Calculated properties

ordered Sn0.5Ge0.5Se0.25S0.5Te0.25 (space group P1, triclinic) | MACE-MPA-0 (machine-learned potential) | bulk modulus 18 GPa
Co3 Fe3 Si2 (space group R3m, rhombohedral) | MS2 | magnetic moment 1.38 μB/atom [lab value: Fe1.5Co1.5Si (alloy, Fm-3m): saturation moment per atom 1.405 μB (1.8 K, SQUID magnetometry)]
Al1 Ga2 Gd1 O6 (space group R3, rhombohedral), uniaxially strained by +0.75% along [0001] | GGA-PBEsol | magnetic moment 0.70 μB/atom
Ag1 C2 K1 Mo2 (space group P-6m2, hexagonal) | PW91 | volume 15.9 Å³/atom